Al₅AgS₈ (space group F4̄3m, No. 216) by PBE → theoretical band gap 1.26 eV
zinc metastannate (space group R3c, No. 161) by PBE0@PBE → theoretical band gap 3.46 eV; vs observed: band gap 3.4 eV
ordered Hf₀.₅Zr₀.₅O₂ (space group P4̄m2, No. 115), +1.5% biaxial strain in the (001) plane by PBEsol → strain normal to the (001) plane -0.573 %
zinc-blende gallium(III) nitride by PBEsol → hole mass (harmonic mean over directions) 0.353 m_e, shear modulus (Hill average) 106.9 GPa, Young's modulus (Hill average) 269.7 GPa, elastic constant C11 271.1 GPa, elastic constant C12 146.9 GPa; vs observed: C11 285 GPa (4.7 K, picosecond acoustics); GaN (F-43m): Young's modulus 293 GPa (film, Berkovich nanoindentation), C12 149 GPa (film, 515 nm, 295 K, surface Brillouin scattering); GaN (P63mc): shear modulus 123 GPa (isotropic average of measured elastic constants); GaN (zincblende, wurtzite): hole mass 0.6 m_e (300 K)
SnGeSb4Te8 (space group Cm), +1.2% biaxial strain in the (001) plane by PBEsol → lattice constant a 13.76 Å, lattice constant b 6.104 Å, lattice constant c 12.16 Å, density 6.159 g/cm³, mean distance to the nearest neighbour 2.882 Å, shortest distance from Sn to its first shell of neighbours 2.890 Å
neodymium cuprate (space group I4/mmm, No. 139), +0.75% uniaxial strain along [001] by LDA → lattice constant a 3.851 Å, lattice constant c 11.69 Å, density 7.973 g/cm³, mean distance to the nearest neighbour 2.129 Å, shortest distance from Cu to its first shell of neighbours 1.925 Å, longest distance from Cu to its first shell of neighbours 1.925 Å; vs observed: unstrained Nd2CuO4 (T' (214-T'), I4/mmm): a = 3.9, c = 12.2 Å (approximate, rounded value); unstrained Nd2CuO4 (tetragonal, I4/mmm): density 7.3 g/cm³
ordered InTe₀.₂₅Se₀.₂₅S₀.₅, 2D form, +1% uniaxial strain in its plane, at right angles to a shortest lattice vector by PBEsol → theoretical band gap 1.36 eV
SrAuAs (space group P63/mmc), -3% biaxial strain in the (10-10) plane by PET-OMat-S (machine-learned potential) → lowest optical phonon at the zone centre (negative if imaginary) 41.38 cm⁻¹
Co3Si2 (space group P-6m2) by PBEsol → density of states within about 0.2 eV of the Fermi level 0.904 states/eV per atom, spin polarisation near the Fermi level -28.38 %, largest spin moment on one atom 0.550 μB
α-silicon nitride (space group P31c, No. 159), -1.6% biaxial strain in the (10-10) plane by MACE-MPA-0 (machine-learned potential) → volume 10.4 Å³ per atom; vs observed: unstrained Si3N4 (P31c): volume 10.49 Å³/atom (diffraction)
GeSi2O6 (space group C2), -1% uniaxial strain along [001] by rigid-ion Morse (force field) → lowest optical phonon at the zone centre (negative if imaginary) 137.8 cm⁻¹
ordered NaMnAs₀.₅Sb₀.₅ (space group P4mm, No. 99), -1.2% uniaxial strain along [110] by PBEsol → lattice constant a 4.140 Å, lattice constant c 7.273 Å, density 4.695 g/cm³, mean distance to the nearest neighbour 2.722 Å, shortest distance from Na to its first shell of neighbours 3.075 Å, longest distance from Na to its first shell of neighbours 3.635 Å
ordered Ge₀.₇₅Si₀.₂₅O₂ (space group P2/m, No. 10), +1.6% uniaxial strain along [001] by HSE06@PBE → theoretical band gap 3.64 eV
Ti3Mo3Co7 (space group R3m), +0.75% biaxial strain in the (11-20) plane by r²SCAN+rVV10 → volume 12.5 Å³ per atom
SnZrBa₂O₆ (space group Fm3̄m, No. 225) by PBEsol → density 6.753 g/cm³, mean distance to the nearest neighbour 2.242 Å, lattice constant a 8.296 Å, mean distance from the Sn site to its 6 nearest neighbours 2.068 Å
RuGdB₄ (space group Pbam, No. 55) by PBE+U → lattice constant a 5.991 Å, lattice constant b 11.60 Å, lattice constant c 3.579 Å
In2Ga3Sb5 (space group R3m) by PBEsol (remark: doubtful) → lattice constant c 54.48 Å
ordered Sn₀.₅Ge₀.₅Te (space group C2/m, No. 12) by r2SCAN → lattice constant a 22.60 Å, lattice constant b 4.369 Å, lattice constant c 7.654 Å, density 6.244 g/cm³, mean distance to the nearest neighbour 3.010 Å, β of the conventional cell 109.5 °
zinc(II) sulfide (space group F4̄3m, No. 216), on the lattice of ZnSe by PBEsol → shear modulus (Hill average) 31.23 GPa, Young's modulus (Hill average) 73.89 GPa, elastic constant C11 68.91 GPa, elastic constant C12 23.78 GPa, elastic constant C44 38.83 GPa; vs observed: ZnS (F-43m): Young's modulus 74 GPa (polycrystal, CVD, treated at high temperature and pressure); unstrained ZnS (cubic ZnS structure, F-43m): C44 46.2 GPa; unstrained ZnS (cubic, F-43m): C12 67 GPa; unstrained ZnS (zinc blende, F-43m): C11 98.1 GPa; unstrained ZnS (β, F-43m): shear modulus 31.8 GPa (polycrystal)
Ti₂YLaO₆ (space group P4/mmm, No. 123), at 3 GPa by PBEsol → change in volume -1.424 %
KNCO (space group R3m, No. 160) by LDA → volume 17.8 Å³ per atom
Al4PSb3 (space group Pmm2), +1% biaxial strain in the (001) plane by MACE-MPA-0+D3(BJ) (machine-learned potential) → volume 26.5 Å³ per atom
Ni₃FeSi₂ (space group P3̄m1, No. 164), at 6 GPa by PBE → lattice constant a 3.862 Å, lattice constant c 4.945 Å, density 7.488 g/cm³, mean distance to the nearest neighbour 2.320 Å, shortest distance from Ni to its first shell of neighbours 2.243 Å, longest distance from Ni to its first shell of neighbours 2.616 Å
ordered Al₁.₅Ga₀.₅O₃ (space group Cm, No. 8), -3% biaxial strain in the (010) plane by PBEsol → energy relative to the unstrained cell 22.95 meV/atom, mean in-plane stress, positive in tension -12.88 GPa
In₄P₂AsBi (space group R3m, No. 160) by PBE → formation energy -0.12 eV per atom
Ni₂PdPtGe₄ (space group Pm, No. 6), +2% biaxial strain in the (001) plane, other dimensions held by r2SCAN → energy relative to the unstrained cell 11.64 meV/atom, mean in-plane stress, positive in tension 6.075 GPa
ordered BaZr₀.₅Ti₀.₅O₃ (space group P4mm, No. 99), -1% biaxial strain in the (001) plane by PET-OMAD-S (machine-learned potential) → energy relative to the unstrained cell 2.818 meV/atom, mean in-plane stress, positive in tension -3.314 GPa
PtHfS₂Se₂ (space group P3m1, No. 156) by GLLB-SC → hole mass (harmonic mean over directions) 1.359 m_e
ordered NaMnP₀.₂₅As₀.₇₅ (space group Pmm2, No. 25) by PET-OMat-S (machine-learned potential) → formation energy -0.36 eV per atom
PtS2 (space group P63/mmc) by LDA → formation energy 0.00 eV per atom; vs observed: PtS2 (P-3m1): formation enthalpy -26 kcal/mol, or -0.376 eV/atom (298 K)
CoMn (space group P6̄m2, No. 187) by r2SCAN → volume 10.1 Å³ per atom
Mn2P (space group P-62m), no spin by LDA (remark: doubtful: it includes the strain energy of another functional's geometry) → energy relative to the ferromagnetic start -1.68 meV per Mn atom